Calculations on tetragonal ordered InP0.5As0.25Sb0.25 [P-4m2] (at 2 GPa) with PBE+D4 (remark: without LO-TO splitting) yield a top optical phonon of 317 cm-1.
With SevenNet-0 (machine-learned potential), we obtain for rhombohedral Ga2InScO6 [R3] (remark: without LO-TO splitting) a top optical phonon of 624 cm-1.
Calculations on orthorhombic ordered Ge0.125Si0.875 [Pmm2] with AM05 (remark: without LO-TO splitting) yield a top optical phonon of 501 cm-1.
Calculations on tetragonal strontium diazenide [I4/mmm] (on the lattice of CaN2) with r²SCAN (remark: without LO-TO splitting) yield a top optical phonon of 1686 cm-1.
With MACE-MPA-0 (machine-learned potential), we obtain for trigonal InAgNi2Sb [P3m1] (remark: without LO-TO splitting) a top optical phonon of 194 cm-1.
Calculations on trigonal ordered HgSe0.5Te0.5 [P3m1] with MACE-MPA-0 (machine-learned potential) (remark: without LO-TO splitting) yield a top optical phonon of 137 cm-1.
Calculations on Fe2Co2Ni3 [I4mm] with PET-OMat-S (machine-learned potential) (remark: without LO-TO splitting) yield a top optical phonon of 291 cm-1.
Experimentally, AlAs (zinc blende, F-43m) has a highest zone-centre phonon of 363 cm⁻¹ (Raman). Calculations on wurtzite aluminum arsenide [P63mc] with PBE (remark: without LO-TO splitting) yield a top optical phonon of 349 cm-1.
With PET-OMAD-S (machine-learned potential), we obtain for orthorhombic IrW2NbO8 [Cmmm] (remark: without LO-TO splitting) a top optical phonon of 852 cm-1.
Calculations on orthorhombic Ni3GeSi2 [Pmm2] with MACE-MPA-0 (machine-learned potential) (remark: without LO-TO splitting) yield a top optical phonon of 341 cm-1.
Measurements on BaTiO3 (Amm2) find a highest zone-centre phonon of 532 cm⁻¹ (Raman scattering). With PET-OMat-S (machine-learned potential), we obtain for orthorhombic barium titanate (remark: without LO-TO splitting) a top optical phonon of 557 cm-1.
Measurements on unstrained GeTe (rhombohedral, R3m) find a highest zone-centre phonon of 122 cm⁻¹ (A1 mode, Raman). With PET-OMat-S (machine-learned potential), we obtain for alpha-germanium telluride [R3m] (+0.75% biaxial strain in the (0001) plane) (remark: without LO-TO splitting) a top optical phonon of 144 cm-1.